Simulation summary

Compound, Space group, measured, Functional, Remark, Result
Na2MnP5O15, P21/m, volume = 12.99 Å³/atom (diffraction), r2SCAN+U, -, atomic volume 13.0 Å^3/atom
Dy3CuGeSe7, P6_3, -, r²SCAN, 4f levels left out, dE_g/dP 21.6 meV/GPa; theoretical volume deformation potential of the band gap a_V -1.17 eV; theoretical slope of the minimum direct gap vs. ln(V/V_0) -1.24 eV; bulk modulus −V(∂P/∂V) 53.9 GPa
La8IrGa3, P6_3mc, -, r²SCAN, -, ħω_p 1.22 eV; root-mean-square Fermi velocity 1.94 ×10⁵ m/s; electrical resistivity times electron MFP 69.6 ×10⁻¹⁶ Ω m²; lowest plasma frequency ω_p 1.21 eV; largest principal plasma frequency 1.23 eV; electrical resistivity times electron mean free path (ρ·λ) for transport along the best axis 64.5 ×10⁻¹⁶ Ω m²
La5AuSn3, P6_3/mcm, -, r²SCAN, -, atomic volume 31.9 Å^3/atom